First-principles data

SiSn (space group R3m); PET-OMAD-S (machine-learned potential); average lattice thermal conductivity at 300 K 32.46 W/m·K; κL (⊥ c, 300 K) 34.49 W/m·K; c-axis κ_lat at 300 K 28.41 W/m·K; directionally averaged lattice thermal conductivity at 300 K without isotope scattering 38.12 W/m·K
ordered AlSb0.5As0.5 (space group P-4m2), 3/3 SL; DFT-PBEsol; average lattice thermal conductivity at 300 K 22.13 W/m·K; κL (⊥ c, 300 K) 25.95 W/m·K; c-axis κ_lat at 300 K 14.49 W/m·K; directionally averaged lattice thermal conductivity at 300 K without isotope scattering 22.34 W/m·K
SrMg2AsP (space group P-3m1), 2 + 2 superlattice; DFT (r2SCAN); average lattice thermal conductivity at 300 K 6.542 W/m·K; κL (⊥ c, 300 K) 7.277 W/m·K; c-axis κ_lat at 300 K 5.071 W/m·K; directionally averaged lattice thermal conductivity at 300 K without isotope scattering 6.635 W/m·K
AlB4N5 (space group I-4m2), at 10 gigapascals; PET-MAD-S 1.6 (machine-learned potential); average lattice thermal conductivity at 300 K 333.4 W/m·K; κL (⊥ c, 300 K) 412.5 W/m·K; directionally averaged lattice thermal conductivity at 300 K without isotope scattering 397.3 W/m·K
ordered In0.25Al0.75P (space group Amm2), at 3 gigapascals; PET-MAD-S 1.6+D3(BJ) (machine-learned potential); average lattice thermal conductivity at 300 K 35.60 W/m·K; directionally averaged lattice thermal conductivity at 300 K without isotope scattering 35.68 W/m·K
ZnCd5Se6 (space group P31m); PET-OMat-S (machine-learned potential); average lattice thermal conductivity at 300 K 4.946 W/m·K; κL (⊥ c, 300 K) 4.796 W/m·K; c-axis κ_lat at 300 K 5.246 W/m·K; directionally averaged lattice thermal conductivity at 300 K without isotope scattering 5.001 W/m·K
PbSn (space group Pmna); PET-OMAD-S (machine-learned potential) (remark: metallic, and in good metals electrons carry most of the heat; the lattice part leaves out scattering by electrons, so may be too high); average lattice thermal conductivity at 300 K 1.223 W/m·K; directionally averaged lattice thermal conductivity at 300 K without isotope scattering 1.226 W/m·K
ordered Ga0.375Al0.625As (space group R3m); PET-OMAD-S (machine-learned potential); average lattice thermal conductivity at 300 K 28.00 W/m·K; κL (⊥ c, 300 K) 31.22 W/m·K; c-axis κ_lat at 300 K 21.57 W/m·K; directionally averaged lattice thermal conductivity at 300 K without isotope scattering 28.23 W/m·K
wurtzite AlP (space group P63mc); PET-OMat-S (machine-learned potential); average lattice thermal conductivity at 300 K 80.27 W/m·K; κL (⊥ c, 300 K) 82.05 W/m·K; c-axis κ_lat at 300 K 76.72 W/m·K; directionally averaged lattice thermal conductivity at 300 K without isotope scattering 80.27 W/m·K [expt.: AlP (F-43m): thermal conductivity 0.9 W/(cm K) (300 K); AlP (zincblende, F-43m): thermal conductivity 90 W/(m K) (298 K), thermal conductivity 0.9 W/(cm K)]
MgSn2O5 (space group Cmcm); PET-OMat-S+D3(BJ) (machine-learned potential); average lattice thermal conductivity at 300 K 8.073 W/m·K; directionally averaged lattice thermal conductivity at 300 K without isotope scattering 8.164 W/m·K
MgO (space group P42/mnm), uniaxial [110] strain of -0.5%; DFT (r2SCAN); average lattice thermal conductivity at 300 K 80.03 W/m·K; κL (⊥ c, 300 K) 71.67 W/m·K; c-axis κ_lat at 300 K 96.74 W/m·K; directionally averaged lattice thermal conductivity at 300 K without isotope scattering 87.22 W/m·K [expt.: unstrained MgO (Fm-3m): thermal conductivity 42 W/(m K) (298 K), thermal conductivity 53 W/(m K) (300 K, time-domain thermoreflectance); unstrained MgO (cubic, Fm-3m): thermal conductivity 37.7 W/(m K) (311 K)]
MgZn5S6 (space group P3m1); PET-OMat-S (machine-learned potential); average lattice thermal conductivity at 300 K 17.43 W/m·K; κL (⊥ c, 300 K) 18.61 W/m·K; c-axis κ_lat at 300 K 15.08 W/m·K; directionally averaged lattice thermal conductivity at 300 K without isotope scattering 18.18 W/m·K
magnesite (MgCO3) (space group R-3c); PET-OMat-S+D3(BJ) (machine-learned potential); average lattice thermal conductivity at 300 K 16.70 W/m·K; κL (⊥ c, 300 K) 16.69 W/m·K; c-axis κ_lat at 300 K 16.71 W/m·K; directionally averaged lattice thermal conductivity at 300 K without isotope scattering 17.08 W/m·K [expt.: thermal conductivity 7.95 W/(m K) (polycrystal, 99% dense, 308 K, measured on a machined disk), thermal conductivity 5.83 W/(m K) (magnesite, polycrystal, 298 K), thermal conductivity 5.83 W/(m K) (magnesite, polycrystal, 298 K, average over crystal orientations)]
Cd2SO (space group Pmc21); PET-MAD-S 1.6 (machine-learned potential); average lattice thermal conductivity at 300 K 3.462 W/m·K; directionally averaged lattice thermal conductivity at 300 K without isotope scattering 3.520 W/m·K
zinc-blende CdS (space group F-43m); DFT-PBEsol; average lattice thermal conductivity at 300 K 15.95 W/m·K; directionally averaged lattice thermal conductivity at 300 K without isotope scattering 16.84 W/m·K [expt.: CdS (hexagonal, P63mc): thermal conductivity 15.9 W/(m K) (single crystal, 298 K)]
CuAlS2 (space group P-4m2), at 3 GPa; DFT (r2SCAN); average lattice thermal conductivity at 300 K 12.82 W/m·K; κL (⊥ c, 300 K) 14.14 W/m·K; c-axis κ_lat at 300 K 10.18 W/m·K; directionally averaged lattice thermal conductivity at 300 K without isotope scattering 12.94 W/m·K
ZrO2 (space group P42/nmc), -1% uniaxial strain along [001]; PET-MAD-S 1.6+D3(BJ) (machine-learned potential); average lattice thermal conductivity at 300 K 6.346 W/m·K; κL (⊥ c, 300 K) 7.163 W/m·K; c-axis κ_lat at 300 K 4.711 W/m·K; directionally averaged lattice thermal conductivity at 300 K without isotope scattering 6.375 W/m·K [expt.: unstrained ZrO2 (tetragonal, P42/nmc): thermal conductivity 3 W/(m K) (ceramic, yttria-stabilised (Y-TZP)), thermal conductivity 2.5 W/(m K) (ceramic, 293 K, Y2O3-stabilised (Y-TZP))]
Si-III, at 1.5 gigapascals; DFT-PBEsol (remark: doubtful: two programs disagree under PBEsol; metallic, and in good metals electrons carry most of the heat; the lattice part leaves out scattering by electrons, so may be too high); average lattice thermal conductivity at 300 K 14.17 W/m·K; directionally averaged lattice thermal conductivity at 300 K without isotope scattering 14.36 W/m·K [expt.: Si (Ia-3) at ambient pressure: thermal conductivity 20 W/(m K) (polycrystal, 300 K, measured total)]
Sc2YAl2N5 (space group R-3m); DFT (r2SCAN) (remark: doubtful: the k-mesh, or the interpolation on it, may be too coarse); average lattice thermal conductivity at 300 K 8.219 W/m·K; c-axis κ_lat at 300 K 6.636 W/m·K; directionally averaged lattice thermal conductivity at 300 K without isotope scattering 8.221 W/m·K
K2Mg2SbP (space group P21/m), 2/2 SL; DFT (r2SCAN); average lattice thermal conductivity at 300 K 2.597 W/m·K; directionally averaged lattice thermal conductivity at 300 K without isotope scattering 2.624 W/m·K
ordered Al0.25Ga0.75Sb (space group P-43m); DFT-PBEsol; average lattice thermal conductivity at 300 K 31.12 W/m·K; directionally averaged lattice thermal conductivity at 300 K without isotope scattering 31.83 W/m·K
MgZn2SeTe2 (space group P3m1), +1.2% uniaxial strain along [0001]; DFT (r2SCAN); average lattice thermal conductivity at 300 K 6.549 W/m·K; κL (⊥ c, 300 K) 6.663 W/m·K; c-axis κ_lat at 300 K 6.319 W/m·K; directionally averaged lattice thermal conductivity at 300 K without isotope scattering 6.766 W/m·K
AlBNP (space group Pmc21), under biaxial strain of +3% in the (100) plane; PET-OMat-S+D3(BJ) (machine-learned potential); average lattice thermal conductivity at 300 K 59.12 W/m·K; directionally averaged lattice thermal conductivity at 300 K without isotope scattering 59.81 W/m·K
zinc-blende SnC (space group F-43m); DFT (r2SCAN); average lattice thermal conductivity at 300 K 158.6 W/m·K; directionally averaged lattice thermal conductivity at 300 K without isotope scattering 346.6 W/m·K
β-HgS; DFT-PBEsol; average lattice thermal conductivity at 300 K 1.664 W/m·K; directionally averaged lattice thermal conductivity at 300 K without isotope scattering 1.669 W/m·K
AlB2N3 (space group Cmc21), at 4 gigapascals; PET-MAD-S 1.6 (machine-learned potential); average lattice thermal conductivity at 300 K 119.8 W/m·K; directionally averaged lattice thermal conductivity at 300 K without isotope scattering 124.8 W/m·K
MgZnTe2 (space group P-4m2), 3 + 3 superlattice; PET-OMAD-S (machine-learned potential); average lattice thermal conductivity at 300 K 8.640 W/m·K; κL (⊥ c, 300 K) 9.619 W/m·K; c-axis κ_lat at 300 K 6.682 W/m·K; directionally averaged lattice thermal conductivity at 300 K without isotope scattering 8.921 W/m·K
ordered AlP0.6As0.4 (space group R3m), under biaxial strain of +1.2% in the (0001) plane; PET-OMat-S (machine-learned potential); average lattice thermal conductivity at 300 K 42.20 W/m·K; κL (⊥ c, 300 K) 50.43 W/m·K; directionally averaged lattice thermal conductivity at 300 K without isotope scattering 42.20 W/m·K
CdHg2S3 (space group P3m1); DFT (r2SCAN) (remark: doubtful); average lattice thermal conductivity at 300 K 1.126 W/m·K; κL (⊥ c, 300 K) 1.234 W/m·K; directionally averaged lattice thermal conductivity at 300 K without isotope scattering 1.133 W/m·K
Sc2InN3 (space group P-3m1); PET-OMat-S (machine-learned potential); average lattice thermal conductivity at 300 K 9.924 W/m·K; κL (⊥ c, 300 K) 11.16 W/m·K; c-axis κ_lat at 300 K 7.444 W/m·K; directionally averaged lattice thermal conductivity at 300 K without isotope scattering 9.931 W/m·K
tungstenite (WS2) (space group P63/mmc), uniaxial [11-20] strain of +2.25%; PET-OMat-S+D3(BJ) (machine-learned potential); average lattice thermal conductivity at 300 K 119.6 W/m·K; κL (⊥ c, 300 K) 178.1 W/m·K; c-axis κ_lat at 300 K 2.583 W/m·K; directionally averaged lattice thermal conductivity at 300 K without isotope scattering 162.2 W/m·K [expt.: unstrained WS2 (P63/mmc): thermal conductivity 53 W/(m K) (bilayer), thermal conductivity 124 W/(m K) (in the basal plane, 295 K), thermal conductivity 2.9 W/(m K) (along c, 295 K, frequency-domain thermoreflectance)]
ordered Sc0.75Al0.25N (space group C2/m); PET-MAD-S 1.6 (machine-learned potential); average lattice thermal conductivity at 300 K 14.99 W/m·K; directionally averaged lattice thermal conductivity at 300 K without isotope scattering 15.00 W/m·K